{"formula": "orthorhombic Ga2Se3", "xc": "HSE12s", "calculated widest band gap in the vicinity of the Fermi level [eV]": 1.672, "calculated energy gap between occupied and unoccupied states [eV]": 1.672, "experimental value": "Ga2Se3 (phase not stated): band gap 1.9 eV"}
{"formula": "Cd2 Pb1 Te3", "sg": "Cm", "xc": "DFT (r2SCAN)", "calculated widest band gap in the vicinity of the Fermi level [eV]": 1.307, "calculated energy gap between occupied and unoccupied states [eV]": 1.307}
{"formula": "Ba2 In2 O5", "sg": "Pmm2", "case": "Cd_In (6-fold site), 25% Cd doping", "xc": "r2SCANh", "remark": "doubtful: the k-mesh, or the interpolation on it, may be too coarse", "calculated widest band gap in the vicinity of the Fermi level [eV]": 0.671, "net spin magnetization integrated over the cell [Bohr magnetons]": 0.500, "largest atomic spin magnetic moment [Bohr magnetons]": 0.134, "experimental value": "Ba2 In2 O5 (Ima2): optical gap 2.94 eV (at an unstated temperature, by diffuse reflectance spectroscopy, on a polycrystal)"}
{"formula": "NbI5", "sg": "P21/c", "xc": "r2SCAN+D3(BJ)+SOC", "calculated widest band gap in the vicinity of the Fermi level [eV]": 0.698, "calculated energy gap between occupied and unoccupied states [eV]": 0.698, "experimental value": "NbI5 (phase not stated): band gap 1.0 eV"}
{"formula": "As2 Cd1", "sg": "P41212", "case": "neutral H_i, cell size N_atoms = 24", "xc": "DFT (PBEsol)", "calculated widest band gap in the vicinity of the Fermi level [eV]": 0.569, "calculated energy gap between occupied and unoccupied states [eV]": 0.000, "experimental value": "undoped As2 Cd1 (I4122): band gap 1.0 eV (approximate value, crystalline)"}
{"formula": "Ba2 Bi1 O6 Sc1", "sg": "Fm-3m", "xc": "hybrid DFT (HSE06)", "calculated widest band gap in the vicinity of the Fermi level [eV]": 3.664, "calculated energy gap between occupied and unoccupied states [eV]": 3.664}
{"formula": "Cd1 O8 Zn7", "sg": "Amm2", "case": "Al_Zn (site 1 of 4), 1 out of 14", "xc": "optB88-vdW", "calculated widest band gap in the vicinity of the Fermi level [eV]": 0.843, "calculated energy gap between occupied and unoccupied states [eV]": 0.000}
{"formula": "PdTe2O5", "sg": "C2/c", "xc": "GW (G0W0@r2SCAN)", "calculated widest band gap in the vicinity of the Fermi level [eV]": 2.382, "calculated energy gap between occupied and unoccupied states [eV]": 2.382}
{"formula": "Ba2 La1 Nb1 O6", "sg": "P21/c", "case": "neutral Nb_La, cell size N_atoms = 40", "xc": "HISS", "remark": "doubtful: the moment doesn't fit the electron count, so bands are partly filled on this k-mesh", "calculated widest band gap in the vicinity of the Fermi level [eV]": 2.600, "calculated energy gap between occupied and unoccupied states [eV]": 0.000, "net spin magnetization integrated over the cell [Bohr magnetons]": 1.5, "largest atomic spin magnetic moment [Bohr magnetons]": 0.598}
{"formula": "Ge2 N8 Si1 Sn3", "sg": "R3m", "xc": "hybrid DFT (HSE06)", "calculated widest band gap in the vicinity of the Fermi level [eV]": 1.928, "calculated energy gap between occupied and unoccupied states [eV]": 1.928}
{"formula": "beta-BeO", "case": "As_O, 1 out of 16", "xc": "hybrid DFT (HSE06)", "calculated widest band gap in the vicinity of the Fermi level [eV]": 3.350, "calculated energy gap between occupied and unoccupied states [eV]": 1.812, "net spin magnetization integrated over the cell [Bohr magnetons]": 1, "largest atomic spin magnetic moment [Bohr magnetons]": 0.262, "experimental value": "undoped BeO (P63mc): band gap 10.6 eV"}
{"formula": "Ba1 Se3", "sg": "Cmcm", "case": "S_Se (4-fold site), 8.33% S doping", "xc": "HISS", "calculated widest band gap in the vicinity of the Fermi level [eV]": 1.599, "calculated energy gap between occupied and unoccupied states [eV]": 1.599, "experimental value": "undoped Ba1 Se3 (P-421m): band gap 1.6 eV (powder, optical absorption edge)"}
{"formula": "Hf2 N3 Na1", "sg": "P-3m1", "xc": "hybrid DFT (HSE06)", "calculated widest band gap in the vicinity of the Fermi level [eV]": 2.970, "calculated energy gap between occupied and unoccupied states [eV]": 2.970}
{"formula": "BSe", "case": "Si substituting for B in a sheet, 1 in 32", "xc": "HISS", "calculated widest band gap in the vicinity of the Fermi level [eV]": 3.750, "net spin magnetization integrated over the cell [Bohr magnetons]": 1, "largest atomic spin magnetic moment [Bohr magnetons]": 0.076}
{"formula": "Co1 F6 Pt1", "sg": "R-3", "case": "Ni_Co, 1 out of 4", "xc": "B3PW91", "calculated widest band gap in the vicinity of the Fermi level [eV]": 3.386, "calculated energy gap between occupied and unoccupied states [eV]": 3.386, "net spin magnetization integrated over the cell [Bohr magnetons]": 11, "largest atomic spin magnetic moment [Bohr magnetons]": 2.756}
{"formula": "O2 Si1", "sg": "C2", "case": "Se_Si (site 4 of 4), 12.5% Se doping", "xc": "LC-ωPBE", "calculated widest band gap in the vicinity of the Fermi level [eV]": 11.40, "calculated energy gap between occupied and unoccupied states [eV]": 11.40, "experimental value": "undoped O2 Si1 (quartz, P3121): band gap 9.3 eV (single crystal, 298 K, indirect)"}
{"formula": "F1 Fe1 O3 Te1", "sg": "P21/c", "case": "neutral Vac_O (site 3 of 3), cell size N_atoms = 48", "xc": "DFT (PBEsol)", "remark": "not the ground state", "calculated widest band gap in the vicinity of the Fermi level [eV]": 0.243, "calculated energy gap between occupied and unoccupied states [eV]": 0.000}
{"formula": "Cd2 Hg1 Mg3 S6", "sg": "Cm", "case": "neutral Vac_Mg (site 1 of 3), cell size N_atoms = 36", "xc": "DFT (PBEsol)", "remark": "doubtful: the moment doesn't fit the electron count, so bands are partly filled on this k-mesh", "calculated widest band gap in the vicinity of the Fermi level [eV]": 1.503, "calculated energy gap between occupied and unoccupied states [eV]": 0.000}
{"formula": "Cs2AlF5", "sg": "P4/mmm", "case": "Ga substituting for Al, 1 in 4", "xc": "DD-r2SCANH", "calculated widest band gap in the vicinity of the Fermi level [eV]": 11.41, "calculated energy gap between occupied and unoccupied states [eV]": 11.41}
{"formula": "Fe1 La2 Li1 O6", "sg": "R-3", "case": "Mg_Fe, 1 out of 4", "xc": "hybrid DFT (HSE06)", "remark": "not the ground state", "calculated widest band gap in the vicinity of the Fermi level [eV]": 0.874, "calculated energy gap between occupied and unoccupied states [eV]": 0.785, "net spin magnetization integrated over the cell [Bohr magnetons]": 6, "largest atomic spin magnetic moment [Bohr magnetons]": 2.747}
{"formula": "KLaSiS4", "sg": "P21", "case": "neutral H interstitial, 28-atom cell", "xc": "DFT (r2SCAN)", "calculated widest band gap in the vicinity of the Fermi level [eV]": 3.200, "calculated energy gap between occupied and unoccupied states [eV]": 0.000}
{"formula": "Pd1 S1", "sg": "P42/mmc", "xc": "ωB97X", "calculated widest band gap in the vicinity of the Fermi level [eV]": 5.270, "calculated energy gap between occupied and unoccupied states [eV]": 5.270, "experimental value": "Pd1 S1 (P42/m): band gap 1.6 eV (approximate, n-type)"}
{"formula": "Hg2 Se3 Te1 Zn2", "sg": "P-4m2", "xc": "HISS", "calculated widest band gap in the vicinity of the Fermi level [eV]": 0.934, "calculated energy gap between occupied and unoccupied states [eV]": 0.934}
{"formula": "B1 Ga4 In1 P6", "sg": "P3m1", "case": "neutral Ga_In, cell size N_atoms = 48", "xc": "r2SCANh", "calculated widest band gap in the vicinity of the Fermi level [eV]": 1.107, "calculated energy gap between occupied and unoccupied states [eV]": 1.107}
{"formula": "Al3 B2 Ga1 P6", "sg": "C2", "case": "Te_P (next to 2 Al and 2 B), 1 out of 18", "xc": "DFT (LDA)", "calculated widest band gap in the vicinity of the Fermi level [eV]": 0.606, "calculated energy gap between occupied and unoccupied states [eV]": 0.000}
{"formula": "Al5 As7 Ga2", "sg": "Imm2", "case": "neutral O_i, cell size N_atoms = 28", "xc": "GW (G0W0@PBEsol)", "calculated widest band gap in the vicinity of the Fermi level [eV]": 1.837, "calculated energy gap between occupied and unoccupied states [eV]": 1.837}
{"formula": "SiN2", "sg": "Pa-3", "xc": "evGW@r2SCAN", "calculated widest band gap in the vicinity of the Fermi level [eV]": 7.358, "calculated energy gap between occupied and unoccupied states [eV]": 7.358}
{"formula": "Hg1 Te2 Zn1", "sg": "P1", "xc": "PBE0-1/3", "calculated widest band gap in the vicinity of the Fermi level [eV]": 1.929, "calculated energy gap between occupied and unoccupied states [eV]": 1.929}
{"formula": "Mg1 S3 Sr2", "sg": "P-3m1", "xc": "r2SCAN+rVV10", "calculated widest band gap in the vicinity of the Fermi level [eV]": 2.853, "calculated energy gap between occupied and unoccupied states [eV]": 2.853}
{"formula": "Al1 In3 P3 Sb1", "sg": "Pm", "case": "Bi_Sb, 1 out of 4", "xc": "hybrid DFT (HSE06)", "calculated widest band gap in the vicinity of the Fermi level [eV]": 0.410, "calculated energy gap between occupied and unoccupied states [eV]": 0.410}
{"formula": "Ca1 La2 O6 Zr1", "sg": "P21/c", "case": "S_O (site 3 of 3), 1 out of 24", "xc": "r2SCAN+D3(BJ)", "calculated widest band gap in the vicinity of the Fermi level [eV]": 4.465, "calculated energy gap between occupied and unoccupied states [eV]": 4.465}
{"formula": "In3AlP2As2", "sg": "Amm2", "case": "Hg substituting for In (site 1 of 2), 16.7% Hg", "xc": "hybrid DFT (HSE06)", "calculated widest band gap in the vicinity of the Fermi level [eV]": 0.818, "calculated energy gap between occupied and unoccupied states [eV]": 0.000}